Simulation summary

crystal	space group	system	theory	remark	result	measured
LuInS3	Cmc21	-	rev-vdW-DF2	-	onset of strong absorption (10 per μm) 2.823 eV; reflectance at 589 nm 24.94 %; refractive index at 589 nm 2.993; extinction coefficient at 589 nm 0.082; refractive index at 193 nm 2.191; extinction coefficient at 193 nm 1.765	-
Cu4As6N12O	I-43m	-	r2SCAN	-	largest spin moment on one atom 0.545 μB	-
palladium platinum silicide PdPt3Si4	P-1	-3% [100] uniaxial strain	vdW-DF3-opt1	-	density of states within about 0.4 eV of the Fermi level 0.257 states/eV per atom	-
W	Im-3m	-	WC	-	density of states within about 0.4 eV of the Fermi level 0.497 states/eV per atom	-
Fe6Ga2N	P4/mmm	-	PBEsol	-	formation energy -0.22 eV/atom	-
rock-salt SnS	Fm-3m	at 1.5 GPa	vdW-DF2	-	volume 26.9 Å³/atom	SnS (Fm-3m) at ambient pressure: volume 24.39 Å³/atom (diffraction)
C3Se2	Cmce	constrained to the C3S2 lattice	r2SCAN+D3(BJ)	-	mean distance to the nearest neighbour 1.443 Å; mean distance from the Se site to its first shell of neighbours 1.697 Å	-
cadmium aluminum oxide CdAl2O4	P21/m	(001) biaxial strain, ε = -1%	r2SCAN	-	mean electron effective mass 0.39 m_e	-
niobium chromium nitride Nb3CrN4	R-3m	constrained to the Hf3CrN4 lattice	r2SCAN	-	spin polarisation near the Fermi level 14.83 %	-
MnRu2In3	P4/mmm	-	PET-OMat-S (machine-learned potential)	-	volume 17.2 Å³/atom	-
barium strontium titanium sulfide BaSrTiS4	I4mm	-	SevenNet-l3i5 (machine-learned potential)	-	formation energy -1.76 eV/atom	-
alpha-AlH3	-	-	WC	-	mean electron effective mass 0.32 m_e	-
alpha-Co	P63/mmc	-1.6% [1-100] uniaxial strain	HISS	-	calculated band gap 0.00 eV	unstrained Co (P63/mmc): band gap 0 eV (a metal, no gap)
Mg4S2SeTe	P-4m2	-	r2SCAN	-	mean electron effective mass 0.28 m_e	-
Mn2CrB6	P6/mmm	-	PBEsol	without LO-TO splitting	highest zone-center phonon frequency 983 cm-1	-
C6H14N2O10	P-1	-	PBEsol	doubtful	hole mass (harmonic mean over directions) 2.839 m_e	-
Cr-Co compound CrCo2	Cmcm	(001) biaxial strain, ε = +1%	r2SCAN	-	calculated band gap 0.00 eV	-
Y2Zn17	R-3m	-	BEEF-vdW	-	reflectance at 589 nm 71.37 %; refractive index at 589 nm 3.612; extinction coefficient at 589 nm 5.403; refractive index at 193 nm 0.325; extinction coefficient at 193 nm 1.997	-
Mg2TiO4	Imma	at 16 GPa	HSE12	-	calculated band gap 5.76 eV	-
Sr-Li-Sn compound SrLiSn	P-6m2	-	r2SCAN	-	volume 28.6 Å³/atom	-
Pu-Al compound PuAl2	P6/mmm	-	SevenNet-l3i5 (machine-learned potential)	not the ground state	lowest optical phonon at the zone centre (negative if imaginary) 75.62 cm⁻¹	-
InSb	Cmcm	at 2 GPa	PBEsol	-	calculated band gap 0.00 eV	InSb (cubic, F-43m) at ambient pressure: band gap 0.18 eV (300 K)
Co-Pt-Ni compound Co2PtNi4	Imm2	-	r2SCAN	-	volume 11.4 Å³/atom	-
Zn3N2	P-3m1	-	r2SCAN	-	reflectance at 589 nm 24.99 %; refractive index at 589 nm 2.914; extinction coefficient at 589 nm 0.470; refractive index at 193 nm 2.079; extinction coefficient at 193 nm 1.351	-
chalcopyrite CdGeAs2	I-42d	+1.5% equibiaxial strain in (110), other strain components zero	HSE06	-	calculated smallest direct gap 0.361 eV	unstrained CdGeAs2 (I-42d): band gap 0.53 eV (0 K)
GeTl2S4	C2/m	-	vdW-DF-cx	-	calculated band gap 0.00 eV	-
C2N2Se	Cmce	-	DSH	-	calculated smallest direct gap 7.111 eV	-
TaSn2S2Se4	P3m1	-	r2SCAN+rVV10	-	volume 24.0 Å³/atom	-
Nb-Co-Pt compound Nb2Co4Pt3	P-3m1	-	r2SCAN	doubtful	formation energy -0.28 eV/atom	-
V-Co compound V7Co	I4/mmm	-	HSE06	without LO-TO splitting	highest zone-center phonon frequency 338 cm-1	-
Ti-Co-Ir-Al compound Ti3Co3IrAl	C2221	-	PET-OMat-S (machine-learned potential)	-	formation energy -0.61 eV/atom	-
GeBiS	C2/m	constrained to the GeSbS lattice	r2SCAN+rVV10	-	mean distance to the nearest neighbour 2.415 Å; mean distance from the Bi site to its 2 nearest neighbours 2.775 Å	-